We ran LDA on the mercury hydride HgH2 (P42/mnm) and found that its mean atomic volume is 13.4 Å^3/atom. As measured, unstrained Nb (Im-3m) has a volume of 17.98 Å³/atom (diffraction). When Nb (Im-3m) (+1.5% biaxial strain in the (001) plane) is calculated with GFN1-xTB (tight binding), the mean atomic volume is 19.3 Å^3/atom. We ran PET-OMAD-S (machine-learned potential) on SrLa3 (Pm-3m) and found that its mean atomic volume is 37.4 Å^3/atom. When NaF (Fm-3m) is measured, the volume is 12.49 Å³/atom (341 K, diffraction). We ran PBE on B1 NaF and found that its mean atomic volume is 12.9 Å^3/atom. When Al3P2Sb (I-4m2) (under biaxial strain of -0.8% in the (001) plane) is calculated with PET-OMat-S+D3(BJ) (machine-learned potential), the mean atomic volume is 22.7 Å^3/atom. In experiments on Cu3SbS4 (I-42m), the volume is 19.55 Å³/atom (diffraction). We ran PBE on famatinite Cu3SbS4 (I-42m) and found that its mean atomic volume is 20.0 Å^3/atom. In the lab, unstrained HfW2 (Fd-3m) shows a volume of 18.28 Å³/atom (diffraction). When cubic Laves phase HfW2 (uniaxial strain ∥ [111]: +0.5%) is calculated with PET-OMAD-S (machine-learned potential), the mean atomic volume is 17.9 Å^3/atom. In experiments on ZrC (Fm-3m), the volume is 12.98 Å³/atom (298 K, diffraction). When rock-salt ZrC (Fm-3m) is calculated with PBEsol, the mean atomic volume is 12.7 Å^3/atom. When ordered ZnS0.5Se0.5 (P-4m2) (under biaxial strain of -3% in the (001) plane) is calculated with PET-OMAD-S+D3(BJ) (machine-learned potential), the mean atomic volume is 19.6 Å^3/atom. We ran PBEsol on Li8S3O (Pm-3m) and found that its mean atomic volume is 13.2 Å^3/atom. Experimentally, unstrained BaS (Fm-3m) has a volume of 32.58 Å³/atom (diffraction). When B1 BaS (under biaxial strain of +1% in the (001) plane) is calculated with PBE+D3, the mean atomic volume is 33.4 Å^3/atom. When CsF (Fm-3m) is measured, the volume is 27.11 Å³/atom (diffraction). We ran PBEsol on rock-salt CsF (Fm-3m) and found that its mean atomic volume is 26.4 Å^3/atom. When the tantalum tungsten molybdenum carbide TaW2MoC4 (Pmm2) is calculated with PBEsol, the mean atomic volume is 10.5 Å^3/atom. In the lab, unstrained Li (P63/mmc) shows a volume of 21.34 Å³/atom (78 K, diffraction). When hcp Li (P63/mmc) (uniaxial strain ∥ [0001]: +1.5%) is calculated with revPBE+D3(BJ), the mean atomic volume is 17.4 Å^3/atom. When unstrained MgH2O2 (P-3m1) is measured, the volume is 8.15 Å³/atom (diffraction). We ran PET-OMat-S+D3(BJ) (machine-learned potential) on brucite MgH2O2 (under biaxial strain of +3% in the (0001) plane) and found that its mean atomic volume is 8.3 Å^3/atom. We ran r2SCAN on intermetallic NbMoCo6 (P-6m2) and found that its mean atomic volume is 11.4 Å^3/atom.